Simulation summary

With DFT (PBEsol), we obtain for fcc Ir [Fm-3m] a volume of 14.1 Å³ per atom. When it is measured, the volume is 14.15 Å³/atom (diffraction).
Calculations on LaZrNO2 [Pmma, No. 51] with DFT (PBE) yield a volume of 14.6 Å³ per atom.
Calculations on the copper lead vanadium fluoride CuPbVF7 [C2, No. 5] with PBE+U yield a volume of 13.9 Å³ per atom.
With DFT (PBEsol), we obtain for In2B2P3As [Pmm2, No. 25] a volume of 18.1 Å³ per atom.
Calculations on ordered Hf0.2Ti0.8N [R-3m, No. 166] (-1% equibiaxial strain in (0001)) with PET-OMAD-S (machine-learned potential) yield a volume of 9.6 Å³ per atom.
With r2SCAN meta-GGA, we obtain for calcite LuBO3 [R-3c] (+2% biaxial strain in the (0001) plane) a volume of 11.5 Å³ per atom. In the lab, unstrained LuBO3 (R-3c) shows a volume of 11.31 Å³/atom (diffraction).
With r2SCAN meta-GGA, we obtain for SiO2 (silica) [C2221, No. 20] a volume of 14.9 Å³ per atom. In experiments on SiO2 (C2221), the volume is 15.08 Å³/atom (diffraction).
Calculations on Pb2ZrTiO6 (PZT 50/50) [P4/mmm, No. 123] (initial space group P4/mmm) with MACE-MPA-0 (machine-learned potential) yield a volume of 13.7 Å³ per atom.